{"compound": "Na3AuS2", "space_group": "R-3c", "method": "DFT (r2SCAN)", "volume [Å³/atom]": 23.1, "experiment": "volume 23.31 Å³/atom (diffraction)"}
{"compound": "ordered MgTe0.2Se0.8", "space_group": "Immm", "method": "MGGAC", "hole mass (harmonic mean over directions) [m_e]": 0.504}
{"compound": "Nb4B2SnGe", "space_group": "P-6m2", "method": "PBEsol+DMFT", "largest lasting moment of a d shell in the paramagnet [μB]": 0.062, "largest instantaneous moment of a d shell [μB]": 1.710, "mass enhancement of the quasiparticles": 1.075}
{"compound": "TaW2Ru", "space_group": "F-43m", "method": "DFT (PBEsol)", "remark": "doubtful: two programs disagree under PBEsol", "electron-phonon coupling constant λ": 0.750}
{"compound": "Sr2Fe2OS2Cl2", "space_group": "I4/mmm", "system": "-1% uniaxial strain along [001]", "method": "r²SCAN+rVV10", "density of states within about 0.2 eV of the Fermi level [states/eV per atom]": 0.337, "spin polarisation near the Fermi level [%]": -98.86, "largest spin moment on one atom [μB]": 3.573}
{"compound": "Ti", "space_group": "Im-3m", "method": "DFT (r2SCAN)", "calculated band gap [eV]": 0.00, "experiment": "band gap 0 eV (β (bcc), metallic, no gap)"}
{"compound": "HfNi5", "space_group": "Cmmm", "system": "+1.5% biaxial strain in the (100) plane", "method": "DFT (PBEsol)", "remark": "without LO-TO splitting", "top optical phonon [cm-1]": 262}
{"compound": "L21 MnPd2In", "system": "-0.75% biaxial strain in the (001) plane", "method": "hybrid DFT (HSE06)", "calculated band gap [eV]": 0.00}